Ag2CdGeTe4 (I-4), temperature: 300
functional: HSE06
lattice thermal conductivity along the c axis at 300 K (BTE, HSE06): 1.30 W/(m K)

MgZrO3 (R3c), temperature: 300
functional: HSE06
lattice thermal conductivity along the c axis at 300 K (BTE, HSE06): 11.12 W/(m K)

ordered Hf0.5Ti0.5O2 (P21212, orthorhombic), temperature: 300
functional: HSE06
lattice thermal conductivity along the c axis at 300 K (BTE, HSE06): 2.95 W/(m K)

CdSnF6 (R-3, rhombohedral), temperature: 300
functional: HSE06
lattice thermal conductivity along the c axis at 300 K (BTE, HSE06): 1.47 W/(m K)

monoclinic arsenic(III) selenide, temperature: 300
functional: HSE06+D3
lattice thermal conductivity along the c axis at 300 K (BTE, HSE06): 3.47 W/(m K)
measured: As2Se3 (phase not stated): thermal conductivity = 1.4 W/(m K) (polycrystal, 300 K, approximate value)

Lu2O2(CN2) (P-3m1), temperature: 300
functional: HSE06
lattice thermal conductivity along the c axis at 300 K (BTE, HSE06): 5.48 W/(m K)

germanium(IV) sulfide (P42/nmc, tetragonal), temperature: 300
functional: HSE06+D3
lattice thermal conductivity along the c axis at 300 K (BTE, HSE06): 1.58 W/(m K)

ordered Mg0.5Cd0.5Se (P-4m2, tetragonal), temperature: 300
functional: HSE06
lattice thermal conductivity along the c axis at 300 K (BTE, HSE06): 7.20 W/(m K)

pyrochlore lanthanum stannate, temperature: 300
functional: HSE06
lattice thermal conductivity along the c axis at 300 K (BTE, HSE06): 6.47 W/(m K)

high-temperature clinoenstatite (magnesium metasilicate), temperature: 300
functional: HSE06
lattice thermal conductivity along the c axis at 300 K (BTE, HSE06): 10.38 W/(m K)
measured: MgSiO3 (enstatite, Pbca): thermal conductivity = 4.34 W/(m K) (293 K)

ordered AlSb0.75As0.25 (I-42m, tetragonal), temperature: 300
functional: HSE06
lattice thermal conductivity along the c axis at 300 K (BTE, HSE06): 37.64 W/(m K)

Sc3BO6 (Pnma, orthorhombic), temperature: 300
functional: HSE06
lattice thermal conductivity along the c axis at 300 K (BTE, HSE06): 8.92 W/(m K)

ordered ZnTe0.5S0.5 (I-42d, tetragonal), temperature: 300
functional: HSE06
lattice thermal conductivity along the c axis at 300 K (BTE, HSE06): 13.94 W/(m K)

RbLa2CuS4 (Cmcm, orthorhombic), temperature: 300
functional: HSE06
lattice thermal conductivity along the c axis at 300 K (BTE, HSE06): 1.50 W/(m K)

CdGaSbTe (Pmn21, orthorhombic), temperature: 300
functional: HSE06
lattice thermal conductivity along the c axis at 300 K (BTE, HSE06): 6.23 W/(m K)

GeSi2O6 (C2, monoclinic), temperature: 300
functional: HSE06
lattice thermal conductivity along the c axis at 300 K (BTE, HSE06): 7.06 W/(m K)

Sr2P2Se6 (P21/c, monoclinic), temperature: 300
functional: HSE06
lattice thermal conductivity along the c axis at 300 K (BTE, HSE06): 1.07 W/(m K)

ZnAlSbSe (R3m, rhombohedral), temperature: 300
functional: HSE06+D3
lattice thermal conductivity along the c axis at 300 K (BTE, HSE06): 13.80 W/(m K)

lanthanum oxytelluride (I4/mmm, tetragonal), temperature: 300
functional: HSE06
lattice thermal conductivity along the c axis at 300 K (BTE, HSE06): 3.95 W/(m K)

Ag2MgGeTe4 (I-4, tetragonal), temperature: 300
functional: HSE06
lattice thermal conductivity along the c axis at 300 K (BTE, HSE06): 1.20 W/(m K)
HSE06 isotope effect P = κ_pure/κ_nat − 1 on the lattice thermal conductivity at 300 K: 0.64 %

In2HfO5 (Pnma), temperature: 300
functional: HSE06
lattice thermal conductivity along the c axis at 300 K (BTE, HSE06): 2.04 W/(m K)

monoclinic indium tantalate, temperature: 300
functional: HSE06
lattice thermal conductivity along the c axis at 300 K (BTE, HSE06): 15.34 W/(m K)

CuInTeS (Cc, monoclinic), temperature: 300
functional: HSE06
lattice thermal conductivity along the c axis at 300 K (BTE, HSE06): 6.01 W/(m K)

MgZn2Te3 (Imm2, orthorhombic), temperature: 300
functional: HSE06
lattice thermal conductivity along the c axis at 300 K (BTE, HSE06): 13.06 W/(m K)

GaGeO3 (P-31m, trigonal), temperature: 300
functional: HSE06
lattice thermal conductivity along the c axis at 300 K (BTE, HSE06): 23.66 W/(m K)

GaAl2N3 (Cmc21, orthorhombic), temperature: 300
functional: HSE06
lattice thermal conductivity along the c axis at 300 K (BTE, HSE06): 119.36 W/(m K)

chalcopyrite copper gallium telluride, temperature: 300
functional: HSE06
lattice thermal conductivity along the c axis at 300 K (BTE, HSE06): 10.20 W/(m K)
measured: thermal conductivity = 8 W/(m K) (polycrystal, 295 K, laser flash with Dulong-Petit heat capacity)

Cs2SnTe5 (I4/mcm, tetragonal), temperature: 300
functional: HSE06
lattice thermal conductivity along the c axis at 300 K (BTE, HSE06): 0.61 W/(m K)

spinel CdRh2O4, temperature: 300
functional: HSE06
lattice thermal conductivity along the c axis at 300 K (BTE, HSE06): 31.64 W/(m K)

CdPt3O6 (Cmmm, orthorhombic), temperature: 300
functional: HSE06
lattice thermal conductivity along the c axis at 300 K (BTE, HSE06): 57.37 W/(m K)

LaTiSbO6 (P312, trigonal), temperature: 300
functional: HSE06
lattice thermal conductivity along the c axis at 300 K (BTE, HSE06): 4.41 W/(m K)

Cu3AsSe2S2 (C2), temperature: 300
functional: HSE06
lattice thermal conductivity along the c axis at 300 K (BTE, HSE06): 2.93 W/(m K)